Computed values

We ran GGA-PBE on an atomically thin sheet of WPt2O6 and found that its work function is 7.19 eV.
In the lab, unstrained ScS (Fm-3m) shows a volume of 17.23 Å³/atom (diffraction). When rock-salt ScS (space group Fm-3m, no. 225) (+2% equibiaxial strain in (001)) is calculated with LDA, the volume is 17.1 Å³/atom.
We ran GGA-PBE on K5CuS3 (space group P-62m, no. 189) and found that its formation energy is -0.83 eV/atom.
When NiHg4 (space group Im-3m, no. 229) (at p = 4.5 GPa) is calculated with GGA-PBEsol (remark: doubtful), the density of states within about 0.2 eV of the Fermi level is 0.275 states/eV per atom.